compound	symmetry	case	theory	index of refraction n at a wavelength of 589 nm accounting for electron-hole attraction	expt.
akimotoite (MgSiO<sub>3</sub>)	-	-1.5% uniaxial strain parallel to [1-100]	HSE06+BSE	1.787	unstrained MgSiO3 (clinoenstatite): refractive index = 1.66 (at 589 nm, single value)
La3YLu2O9	P3m1	-2% biaxial strain in the (10-10) plane	HSE06+BSE	2.158	-
ordered Si<sub>0.5</sub>Ge<sub>1.5</sub>N<sub>2</sub>O	P1, No. 1	+1.5% (001) biaxial strain	G0W0+BSE	1.909	-
Bi<sub>2</sub>Si<sub>2</sub>O<sub>7</sub>	C2/m, No. 12	+1% (001) biaxial strain	G0W0+BSE	2.071	-
In<sub>2</sub>BiLaO<sub>6</sub>	Pmn2<sub>1</sub>, No. 31	-	HSE06+BSE	2.447	-
Zn<sub>2</sub>B<sub>2</sub>SiO<sub>7</sub>	P-42<sub>1</sub>m, No. 113	-	HSE06+BSE	1.891	-
SnO<sub>2</sub>	Fd-3m, No. 227	-3.6% uniaxial strain parallel to [110]	HSE06+BSE	1.921	unstrained SnO2 (P42/mnm): refractive index = 1.997 (at 589 nm)
gamma-MgH2	Pbcn	-1.6% uniaxial strain along [010]	HSE06+BSE	2.196	unstrained MgH2 (alpha, rutile type, P42/mnm): refractive index = 1.96 (at 589.3 nm, along c, optical measurement)
In<sub>3</sub>LaY<sub>4</sub>O<sub>12</sub>	P-1, No. 2	-	G0W0+BSE	2.135	-
GaBN<sub>2</sub>	P3m1, No. 156	+2% biaxial (0001) strain at constant perpendicular cell length	G0W0+BSE	2.396	-
Al<sub>2</sub>SrS<sub>4</sub>	I422, No. 97	at the lattice parameters of BaAl<sub>2</sub>S<sub>4</sub>	HSE06+BSE	2.242	-
Ac<sub>2</sub>SeTeH<sub>2</sub>	P-3m1, No. 164	-	HSE06+BSE	2.973	-
ordered BaZn<sub>2</sub>Si<sub>1.5</sub>Ge<sub>0.5</sub>O<sub>7</sub>	Pm, No. 6	-	HSE06+BSE	1.761	-
NbAlPb<sub>2</sub>O<sub>6</sub>	Fm-3m, No. 225	-	HSE06+BSE	2.760	-
cotunnite HfO2	Pnma	-1.5% biaxial strain in the (001) plane	HSE06+BSE	2.346	unstrained HfO2 (phase not stated): refractive index = 1.95 (infrared)
ordered Cd<sub>0.125</sub>Mg<sub>0.875</sub>S<sub>0.75</sub>Se<sub>0.25</sub>	P3m1, No. 156	-	HSE06+BSE	2.285	-